- gallium arsenide, (110)-plane biaxial strain: +2%: DFT (PBE) ΔE vs. the undeformed cell 7.641 meV atom⁻¹, average in-plane stress (σ_xx + σ_yy)/2 (tensile > 0) 2.518 GPa
- Bi2P2SeS3Te2, sheet: DFT (PBE) calculated band gap 0.41 eV
- Sc2CS (P3m1), -0.75% biaxial strain in the (0001) plane: DFT (PBE) relative change in the (0001) interplanar spacing 0.790 %
- Li2EuNdSi3 (Cmcm): PBE+U average volume per atom 20.7 Å^3/atom
- ZrGe2SiO8 (Imm2), under an applied pressure of 4 GPa: DFT (PBE) calculated band gap 2.03 eV
- Mg2HfSiO6 (R3): r²SCAN+D3(BJ) conduction-band effective mass 0.77 m₀
- IrRuGeSi (Pmn2_1): PET-OMat-S (machine-learned potential) bulk modulus B_0 200 GPa
- boron arsenide (P6_3/mmc): rev-vdW-DF2 (remark: doubtful) G_H 41.85 GPa, Hill Young's modulus E_H 102.4 GPa, C11 341.1 GPa, C12 96.32 GPa, C13 -0.27 GPa, C33 26.58 GPa [experiment: BAs (cubic, F-43m): Young's modulus = 388 GPa (single crystal); BAs (zinc blende, F-43m): shear modulus = 128 GPa (single crystal, from measured elastic constants)]
- SnSi5 (P3m1): DFT (LDA) (remark: without LO-TO splitting) highest Γ-point phonon frequency 495 1/cm
- ordered CaBr1.5Cl0.5 (Pm), uniaxial ε_[001] = +2.4%, ε_⊥ = 0: DFT (r2SCAN) average nearest-neighbor distance 2.842 Å, shortest bond length from Cl to its first coordination sphere 2.774 Å, maximum first-shell bond length around chlorine 2.791 Å
- SnGeTeSe (P1): PET-OMAD-S (machine-learned potential) ΔE_f -0.24 eV per atom
- palladium diselenide (P6_3/mmc), under an applied pressure of 3 GPa: rSCAN (remark: doubtful: it includes the strain energy of another functional's geometry) enthalpy relative to the 1T phase 298.6 meV atom⁻¹
- Ga2NAs (P-4m2): DFT (PBE) average volume per atom 17.2 Å^3/atom
- SiO2 (P6222): HSE06@PBE calculated band gap 7.53 eV [experiment: SiO2 (phase not stated): band gap = 9.0 eV (indirect)]
- Ba2BiTaS6 (R-3): DFT (PBEsol) calculated min. direct gap 1.057 eV
- Sn6C5 (C2/m), [010], [001] shear strain component = +2.25%: PBE+D3 density of electronic states g(E) within roughly 0.4 eV on either side of the Fermi level 0.307 states/eV per atom, ΔE vs. the undeformed cell 1.472 meV atom⁻¹, tangential stress 1.319 GPa
- AgAu3 (Pm-3m), with the lattice vectors of CuAu3: DFT (r2SCAN) (remark: without LO-TO splitting) highest Γ-point phonon frequency 185 1/cm
- Mg2SSe (P4/mmm), -0.75% uniaxial strain along [110]: DFT (PBEsol) a-axis lattice constant 3.751 Å, cell parameter along the c axis 5.324 Å, density ρ 3.539 g/cc, average nearest-neighbor distance 2.640 Å, shortest bond length from Se to its first coordination sphere 2.640 Å, maximum first-shell bond length around selenium 2.665 Å
- HfNbO4 (P2_1/m): DFT (PBE) density of electronic states g(E) within roughly 0.4 eV on either side of the Fermi level 0.353 states/eV per atom
- Sr2Nb2O7 (Cmc21): SCAN hole effective mass (harmonic mean over directions) 1.917 m₀
- SrCaRe2Bi4 (P4mm), with the lattice vectors of SrCaMn2Bi4: DFT (LDA) (remark: doubtful) density of electronic states g(E) within roughly 0.2 eV on either side of the Fermi level 0.777 states/eV per atom
- VCl2I2 (Cmmm): rev-vdW-DF2 magnetic moment 0.20 μB/atom
- spinel CuRh4FeS8 (F-43m): DFT (PBEsol) ΔE_f -0.52 eV per atom
- CdHgZnS3 (Imm2): DFT (PBEsol) density ρ 5.702 g/cc, average nearest-neighbor distance 2.435 Å, a-axis lattice constant 4.000 Å, b lattice parameter 4.005 Å, cell parameter along the c axis 17.25 Å, average nearest-neighbor distance at the 4-coordinate S site 2.467 Å